DFT results

compound & space group & case & measured & functional & calculated band gap [eV] \\
\hline
TaWCo3Cu & R3m & - & - & LDA & 0.00 \\
SrFe2Se4 & I4/m & +0.8% biaxial strain in the (001) plane & - & v2-sregTM & 0.00 \\
Al2 Ga3 In2 P7 & #160 & uniaxial strain ε = +0.75% along [1-100] & - & r²SCAN & 1.44 \\
Bi2 Na2 O2 S1 Se1 & #35 & P4mm-ordered & - & M06-SX & 1.95 \\
bismuth diselenide & #72 & - & - & HSE & 0.00 \\
N1 Sb1 Se1 & #14 & biaxially strained by +1% in the (001) plane & - & HSE06+D3(BJ) & 1.57 \\
GeSb2Se2Te2 & R-3m & - & - & mBEEF & 0.00 \\
fcc Ar & Fm-3m & - & band gap = 14.15 eV & rSCAN & 9.48 \\
C$_{14}$H$_{24}$Sn$_2$ & #12 & - & - & GW (G0W0@r2SCAN) & 7.45 \\
orthorhombic lanthanum tantalate & - & uniaxial strain ε = -1.5% along [100] & - & optB88-vdW & 3.51 \\
wolframite-type magnesium tungstate & - & - & band gap = 4.06 eV (wolframite, monoclinic) & HSE & 4.88 \\
RaZn2P2 & P-3m1 & - & - & HSE & 1.23 \\
Al2 Ga1 In1 N3 P1 & #46 & - & - & TPSSh & 0.52 \\
δ-AuSn & #194 & - & band gap = 0 eV (B8_1, a metal, no gap) & HSEsol & 0.00 \\
arsenopyrite-type iridium pernitride & - & uniaxial strain ε = -0.5% along [010] & - & GLLB-SC & 0.57 \\
Co1 Cr1 O6 Y2 & #148 & - & - & r²SCAN & 1.31 \\